B2O2S [I41] | PBE | formation energy: -1.67 eV per atom
orthorhombic CaTa2O6 [Pnma] | DD-r2SCANH with spin-orbit coupling | calculated band gap: 5.93 eV [experimental value: CaTa2O6 (phase not stated): band gap = 4.0 eV]
L12 ScPt3 | PBE | volume: 16.1 Å³ per atom [experimental value: volume = 15.50 Å³/atom (diffraction)]
orthorhombic YFeC2 [Amm2] | r2SCAN | net magnetic moment: 0.00 μB per atom